Q: What does HSE06+D3 give for CsLa<sub>2</sub>I<sub>5</sub> (P4/mbm)?
A: The net magnetic moment μ is 0.0 μ_B/atom.

Task: estimate the DFT-r2SCAN result for BaCo<sub>5</sub>Ga<sub>6</sub> (P6/mmm) (remark: the magnetic order is undecided).
Answer: net magnetic moment μ 0.0 μ_B/atom

Q: What does PET-OMat give for MnRhPtZn (P4mm) (temperature: 1200)?
A: The CTE anisotropy Δα (max − min over a, b and c) between 300 K and 1200 K, from MD using a universal MLIP is 5.0 10⁻⁶/K.

Task: estimate the r²SCAN+rVV10 result for FrSbS2 (P21/c).
Answer: net magnetic moment μ 0.0 μ_B/atom

Task: estimate the DFT-r2SCAN result for HfTa2O6F2 (Cm).
Answer: theoretical density 8.11 g/cc, decomposition energy ΔE<sub>d</sub> (compound minus competing phases) 10 meV per atom and cohesive energy 7.14 eV/atom

Task: estimate the DFT-r2SCAN result for MgPtCd4 (F-43m).
Answer: theoretical density 9.44 g/cc, decomposition energy ΔE<sub>d</sub> (compound minus competing phases) 292 meV per atom, cohesive energy 1.96 eV/atom and Fermi-level density of states 0.19 per eV per atom

Q: What does r²SCAN+rVV10 give for KCN (Imm2)?
A: The formation energy per atom is -0.4 eV/atom.
As measured, KCN (cubic, Fm-3m) has a formation enthalpy of -114 kJ/mol.

Q: What does DFT-r2SCAN give for Zr<sub>6</sub>RuCdZn (P-6)?
A: The theoretical density is 7.28 g/cc, the cohesive energy is 4.99 eV/atom and the Fermi-level density of states is 1.15 per eV per atom.

Q: What does DFT-HSE06 give for BiInO<sub>3</sub> (Pna2<sub>1</sub>)?
A: The calculated band gap is 4.2 eV.

Q: What does DFT-PBE give for LuPd2Sn (Fm-3m)?
A: The G-modulus is 28.4 GPa and the modulus of elasticity is 79 GPa.

Task: estimate the DFT-PBE result for Ta4Ir7Si6 (Im-3m).
Answer: maximum local magnetic moment 0.29 μ_B, μ<sub>0M</sub> 0.10 T, magnitude of the spin polarisation P at the Fermi energy 50 % and ferromagnetic stabilization energy relative to the lowest competing magnetic order 4.2 meV per magnetic atom

Task: estimate the DFT-r2SCAN result for La<sub>2</sub>Be<sub>4</sub>O<sub>7</sub> (P312).
Answer: calculated band gap 3.9 eV

Q: What does r²SCAN+U give for rhombohedral La<sub>2</sub>NiMnO<sub>6</sub>?
A: The theoretical density is 6.96 g/cc.

Q: What does r²SCAN+rVV10 give for KMo<sub>3</sub>Se<sub>3</sub> (P6<sub>3</sub>/m)?
A: The net magnetic moment μ is 0.0 μ_B/atom.

Task: estimate the DFT-r2SCAN result for CuNiO(PO4) (C2/m) (element: Li).
Answer: average Li insertion potential 3.50 V and gravimetric capacity when filled with Li 57 mAh/g

Q: What does r²SCAN+U give for MnSn2O6 (P42/mnm)?
A: The theoretical density is 6.43 g/cc.

Task: estimate the DFT-r2SCAN result for Sr<sub>2</sub>LaMn<sub>2</sub>O<sub>7</sub> (I4mm) (remark: the magnetic order is undecided).
Answer: net magnetic moment μ 0.6 μ_B/atom

Q: What does DFT-HSE06 give for BaIr2Se4 (P2/m)?
A: The calculated band gap is 1.7 eV.

Task: estimate the DFT-r2SCAN result for Lu<sub>4</sub>O<sub>5</sub>S (P2<sub>1</sub>/m).
Answer: net magnetic moment μ 0.0 μ_B/atom

Task: estimate the r²SCAN+rVV10 result for Li2HfF6 (P-31m).
Answer: G-modulus 45 GPa and modulus of elasticity 112 GPa

Task: estimate the r²SCAN+U result for Cs<sub>2</sub>NiO<sub>3</sub> (Cmcm).
Answer: theoretical density 4.63 g/cc and decomposition energy ΔE<sub>d</sub> (compound minus competing phases) 91 meV per atom

Task: estimate the PBE0 result for Li<sub>2</sub>LuScO<sub>4</sub> (I-4m2).
Answer: calculated smallest direct band-gap energy E<sub>g</sub>,dir 6.75 eV and theoretical density 5.58 g/cc

Task: estimate the DFT-r2SCAN result for LuCuS2 (Cm).
Answer: atomic volume 20 Å³ per atom
Measurements on LuCuS2 (Pnma) find a volume of 20.06 Å³/atom (diffraction).

Task: estimate the r²SCAN+U result for CsCr<sub>2</sub>F<sub>6</sub> (P-1).
Answer: atomic volume 16 Å³ per atom